| formula | symmetry | experiment | functional | result |
|---|---|---|---|---|
| ilmenite-type AgSbO3 | - | AgSbO3 (Fd-3m): band gap 2.3 eV (powder, spectroscopic ellipsometry) | HSE06 hybrid DFT | calculated minimum vertical gap between the valence and conduction bands 1.83 eV |
| BaAu2Ge2 | I4/mmm | - | r2SCAN meta-GGA | magnetic moment 0.00 Bohr magnetons per atom |